Computed values

formula  symmetry  case  measured  theory  remark  result
Cu7O4  R-3m  -  -  r²SCAN  -  volume 13.4 Å³/atom
Hf2In2N  P63/mmc  -  -  r²SCAN  -  bulk modulus 120 GPa
CdGaPS  R3m  -  -  HSE  -  calculated band gap 2.20 eV
MgAl2O4  R3m  -  MgAl2O4 (Fd-3m): shear modulus 112 GPa (ceramic, 298 K, dense, grain size 10 um); MgAl2O4 (spinel, Fd-3m): Young's modulus 240 GPa (ceramic, 293 K)  r²SCAN  -  shear modulus 103 GPa; Young's modulus 264 GPa
Tl8Al4Si2Te3Se11  P1  -  -  r²SCAN+rVV10  -  energy of formation -0.64 eV/atom
La9C48O8  R-3m  -  -  r²SCAN+rVV10  -  shear modulus 75 GPa; Young's modulus 184 GPa
MgNiIn4Al4F30  P-1  -  -  r²SCAN+rVV10  -  density 4.34 g/cm³; energy above competing phases 30 meV/atom; cohesive energy 4.65 eV/atom
KLi2TaSi4O12  C2  -  -  HSE  -  calculated least direct gap 6.51 eV
KNb2Cl9  P6_3/mmc  -  -  evGW0 from r²SCAN  -  least direct gap by evGW0 2.46 eV
Al2TiTe4  R3m  -  -  rev-vdW-DF2  -  density 5.02 g/cm³; energy above competing phases 92 meV/atom
Li11InMo6O24  P1  -  -  HSE  -  calculated least direct gap 4.01 eV; calculated band gap with spin-orbit coupling 4.00 eV; density 3.28 g/cm³; energy above competing phases 33 meV/atom
Cd2GeSiP4  I-4  -  -  r²SCAN  -  bulk modulus 78 GPa
NdAcON  P4/mmm  -  -  r²SCAN  4f moments left out  net moment 0.00 μB/atom
gamma-Fe2SiO4  Fd-3m  -  volume 9.98 Å³/atom (296 K, diffraction)  r²SCAN+U  -  volume 10.0 Å³/atom
ThPaCN  P4/mmm  -  -  r²SCAN, for its lowest face  -  surface energy 1.23 J/m²; work function 2.37 eV
CdZn2Sn3N6  Pna2_1  -  -  r²SCAN+rVV10  -  density 6.73 g/cm³; energy above competing phases 32 meV/atom; cohesive energy 3.71 eV/atom
Li2TaNbO6  R3  -  -  a fit to the RPA's screening (on r²SCAN's bands)  -  inverse range of the screening 1.40 Å⁻¹
YbGa7Al7SiAs16  C2  -  -  HSE  -  energy of formation -0.48 eV/atom
Hf2Ru5Ga2 (191) surface  Cmcm  -  -  RPBE  -  adsorption energy of N by RPBE -0.89 eV
Nb4O5  P4_2/nmc  -  -  r²SCAN  -  largest atomic moment 0.17 μB; magnetisation 0.00 T; lead of parallel spins over the best other order -13 meV per magnetic atom
Zn6Ga11Al3Ge6N26  P3  -  -  r²SCAN  -  net moment 0.00 μB/atom
Sc6Ni13Pt3Si7  R3m  interstitial He  -  r²SCAN  -  binding energy of one added He atom -0.91 eV; volume that one added He atom takes up 3.0 Å³; change of the cell's net moment with one He atom added -1.65 μB
GeF2  P212121  -  -  evGW0  -  calculated band gap 7.15 eV
LaZn3As3  C2/m  -  -  GGA-PBEsol  -  net moment 0.00 μB/atom
Lu15Ga5Sn4  Cmcm  -  -  r²SCAN  -  density 9.56 g/cm³; energy above competing phases 0 meV/atom; cohesive energy 4.49 eV/atom; states at Fermi level 0.46 per eV per atom
MgPtAl2O6 (101) surface  P-1  -  -  r²SCAN  -  ionization energy 5.85 eV
NaHf2N3  P-3m1  -  -  GGA-PBEsol  -  net moment 0.00 μB/atom
Lu17Al15O48  P-1  -  -  r²SCAN  -  density 8.50 g/cm³; energy above competing phases 32 meV/atom; cohesive energy 6.90 eV/atom
Sc3Hf4Co4Cu3Sn3Sb4 (110) surface  Imm2  NSP calculation  -  r²SCAN  -  work function 4.01 eV
ErNiSn  P63mc  -  -  r²SCAN  -  bulk modulus 95 GPa
Hf2AlN MAX phase (0001) surface  -  -  -  r²SCAN  on the Hf side of (0001), next to Hf  energy of H2O's fragments side by side in r2SCAN -3.52 eV
Ta4Fe3CoSi4  Pm  -  -  r²SCAN+rVV10  -  largest atomic moment 2.13 μB; magnetisation 0.15 T; size of the spin polarisation at Fermi level 11 %